Calculated properties

KPO3 [R3m], at 2 GPa by MACE-MPA-0 (machine-learned potential) → volume 17.4 Å³ per atom [experiment: KPO3 (Pnma) at ambient pressure: volume 17.11 Å³/atom (diffraction)]
C1 O2 [#154] by SevenNet-l3i5 (machine-learned potential) → volume 7.6 Å³ per atom [experiment: C1 O2 (Pa-3): volume 14.82 Å³/atom (150 K, diffraction)]